formula; symmetry; system; method; remark; result; measured
TaNbW₂Co₈; P3m1; -4.5% uniaxial strain along [1-100], other dimensions held; DFT-r2SCAN; -; "avg. NN distance rNN 2.374 Å; smallest first-neighbour distance of tantalum 2.584 Å; distance from Ta to its farthest first-shell neighbor 2.860 Å"; -
La₂BiTe; Cmme; -; DFT-HSE06; -; density of states within about 0.4 eV of the Fermi energy 0.401 states/eV per atom; -
FeRuPt₄Ni₄; P4mm; +0.75% biaxial strain in the (110) plane; DFT-PBEsol; -; "a 2.676 Å; lattice parameter c 17.94 Å; ρ 15.15 g/cc; avg. NN distance rNN 2.571 Å; smallest first-neighbour distance of ruthenium 2.676 Å; distance from Ru to its farthest first-shell neighbor 2.705 Å"; -
Nb₂SiC; P6₃/mmc; +2% biaxial strain in the (0001) plane; DFT-r2SCAN; -; cell volume per atom 14 Å^3/atom; -
Y7Ni2TeSe; Imm2; -; MACE-MPA-0 (machine-learned potential); -; cell volume per atom 26 Å^3/atom; -
CoAu₅; P4/mmm; -; DFT (LDA); -; enthalpy of formation 0.1 eV per atom; -
Y₃Ge₇; Cmmm; +3.6% biaxial strain in the (001) plane; TM; -; density of states within about 0.2 eV of the Fermi energy 0.377 states/eV per atom; -
TaS₂; -; atomically thin sheet; DFT (LDA); -; frequency of the lowest Γ-point optical mode (negative values denote imaginary frequencies) 223.5 1/cm; -
Mn₅Ir; Cmmm; -; MACE-MPA-0 (machine-learned potential); -; enthalpy of formation -0.1 eV per atom; -
CoCuAl₂; I4/mmm; -; AM05; -; density of states within about 0.2 eV of the Fermi energy 0.481 states/eV per atom; -
CdPd5AlGa; I4mm; -; SCAN; -; density of states within about 0.2 eV of the Fermi energy 0.335 states/eV per atom; -
Ni₂AuAgPb₄; P2/m; -; DFT-r2SCAN; -; K0 76 GPa; -
TiZr₁₅; Pm-3m; -; PET-OMat-S (machine-learned potential); -; enthalpy of formation 0.1 eV per atom; -
InB₂As₃; P6₃/m; -; HISS; -; theoretical energy band gap 0.0 eV; -
HfMo2N2; Immm; -; DFT-r2SCAN; -; enthalpy of formation -0.7 eV per atom; -
FePt3Ni4; Immm; -; DFT-r2SCAN; -; "density of states within about 0.2 eV of the Fermi energy 0.821 states/eV per atom; degree of spin polarisation around EF -72.78 %; largest local magnetic moment (spin contribution) 3.364 μB"; -
V2Ni; I4/mmm; -; PET-OMat-S (machine-learned potential); without LO-TO splitting; highest-frequency Γ mode without LO–TO splitting 266 1/cm; -
RuAl2; Cmcm; -; vdW-DF2; -; "shear sound speed (polycrystalline) 3.544 km s⁻¹; Debye temperature from elastic wave velocities 479.9 K"; RuAl2 (orthorhombic TiSi2 type, Fddd): Debye temperature = 520 K (ceramic, from elastic constants, ultrasonic pulse echo)
vacancy-ordered double perovskite Cs₂PtCl₆; -; +1.6% uniaxial strain along [110], other dimensions held; GLLB-SC; -; theoretical lowest direct bandgap 3.614 eV; unstrained Cs2PtCl6 (Fm-3m): optical gap = 2.16 eV (powder)
HfTi₂Zn₂Al₂; Cm; Cm order with 70% unlike pairs; SevenNet-0 (machine-learned potential); -; "shear sound speed (polycrystalline) 1.992 km s⁻¹; Debye temperature from elastic wave velocities 263.3 K"; -
ZrSiS₄; I4₁/amd; -; GW (G0W0 from PBE); doubtful: the result may have an error that comes from the set-up or the analysis; theoretical energy band gap 2.1 eV; -
InGa₃BP₅; R3m; -2.25% biaxial strain in the (11-20) plane, other dimensions held; DFT-HSE06; -; "avg. NN distance rNN 2.225 Å; smallest first-neighbour distance of phosphorus 1.931 Å; distance from P to its farthest first-shell neighbor 2.473 Å"; -
alpha-PbO2-type SnO2; Pbcn; -1.5% biaxial strain in the (100) plane; optB88-vdW; -; electron effective mass 0.17 m_e; unstrained SnO2 (P42/mnm): electron mass = 0.3 m_e (density-of-states)
CB₄Cl₆O; R3m; -; DD-PBE0; -; theoretical energy band gap 6.9 eV; -